DFT results

| Formula | Symmetry | Case | observed | Functional | Calculated minimum direct band gap [eV] |
|---|---|---|---|---|---|
| B1 BaS | - | +0.5% equibiaxial strain in (001) | unstrained BaS (NaCl type, Fm-3m): smallest direct gap = 3.94 eV (single crystal, 2 K, direct gap at X point) | HSE06@PBE | 3.188 |
| InSbSe2Te | R3m | - | - | LDA | 0.905 |
| ZrSn₃S₈ | R3̄m | - | - | HSEsol | 1.515 |
| MgCl2 | Cmcm | - | MgCl2 (R-3m): band gap = 7.5 eV (estimated from Cl K X-ray emission and absorption spectra) | LDA | 3.600 |